{"formula": "AlMnNb4Si2", "sg": "I4/mcm", "xc": "r2SCAN", "shear modulus [GPa]": 81, "Young's modulus [GPa]": 211}
{"formula": "Te2O5", "sg": "P21", "xc": "r2SCAN", "magnetic moment [μB per atom]": 0.00}
{"formula": "Ba16InZr3O24", "sg": "P1", "xc": "r2SCAN0", "density [g/cm³]": 6.17}
{"formula": "Y2Cu2O3HSeS", "sg": "R-3m", "xc": "r2SCAN+rVV10", "theoretical band gap [eV]": 0.00}
{"formula": "Ru2VGa", "sg": "Fm-3m", "xc": "r2SCAN", "magnetic moment [μB per atom]": 0.00}
{"formula": "Hf16Zr7Ge8MoO64", "sg": "P-42m", "xc": "r2SCAN", "remark": "the magnetic order is undecided", "magnetic moment [μB per atom]": 0.02}
{"formula": "rosiaite-type PbSb2O6", "lab value": "volume 14.54 Å³/atom (diffraction)", "xc": "r2SCAN", "volume [Å³ per atom]": 14.8}
{"formula": "LaAgPb2", "sg": "P4/mmm", "case": "(110) surface", "xc": "r2SCAN", "work function [eV]": 3.53}
{"formula": "AlScO3 perovskite", "sg": "Pnma", "case": "(112) surface plane, against: SiC", "xc": "HSE06, as a correction to r2SCAN", "ionisation energy by HSE06 [eV]": 8.36, "electron affinity by HSE06 [eV]": 1.78}
{"formula": "VK2CsSe4", "sg": "Pnma", "xc": "r2SCAN+rVV10", "formation energy [eV per atom]": -1.29}
{"formula": "InNa3Rb2O4", "sg": "Pnnm", "xc": "r2SCAN+rVV10", "density [g/cm³]": 4.05, "energy above competing phases [meV/atom]": -24, "cohesive energy [eV/atom]": 3.48}
{"formula": "Na6VO8", "sg": "P21/m", "xc": "HSE06", "theoretical least direct gap [eV]": 1.13, "density [g/cm³]": 2.46, "energy above competing phases [meV/atom]": 65}
{"formula": "ordered Hg0.5Zn0.5SiAs2", "sg": "I-4", "case": "(100) surface plane", "xc": "r2SCAN+rVV10", "ionization energy [eV]": 5.07}
{"formula": "Au3Ca8Si12", "sg": "Amm2", "xc": "r2SCAN", "density [g/cm³]": 4.14, "energy above competing phases [meV/atom]": 23, "cohesive energy [eV/atom]": 4.23, "states at Fermi level [per eV per atom]": 0.22}
{"formula": "TlP", "sg": "F-43m", "xc": "r2SCAN", "volume [Å³ per atom]": 27.6}
{"formula": "LuY4Co4Al3", "sg": "Cmcm", "case": "neutral Y vacancy, Y-rich", "xc": "r2SCAN", "formation energy [eV]": 2.48}
{"formula": "MgSb2O6", "sg": "P321", "case": "(30-32) surface plane", "xc": "r2SCAN+rVV10", "surface energy [J/m²]": 1.69}
{"formula": "W6TaRbS14", "sg": "P-6", "xc": "r2SCAN+rVV10", "density [g/cm³]": 5.72, "energy above competing phases [meV/atom]": -3, "cohesive energy [eV/atom]": 5.68}
{"formula": "As2O3", "sg": "Pna21", "lab value": "As2O3 (P21/c): bulk modulus 21 GPa (synchrotron powder diffraction in helium to 30 GPa)", "xc": "r2SCAN", "bulk modulus [GPa]": 13}
{"formula": "CaNi4O8", "sg": "R-3m", "case": "(01-18) surface", "xc": "r2SCAN+U", "remark": "may be polar", "surface energy [J/m²]": 0.94}
{"formula": "MgO", "sg": "P63/mmc", "case": "(21-30) surface", "xc": "r2SCAN", "adsorption energy of whole H2 in r2SCAN [eV]": -0.17}
{"formula": "Ni7La3Ge", "sg": "Pn-3m", "xc": "r2SCAN", "volume [Å³ per atom]": 16.6}
{"formula": "SbAs2I9", "sg": "P3", "xc": "r2SCAN+rVV10", "formation energy [eV per atom]": -0.24}
{"formula": "Fe6Ta5Hf2", "sg": "R-3m", "xc": "r2SCAN", "magnetic moment [μB per atom]": 0.00}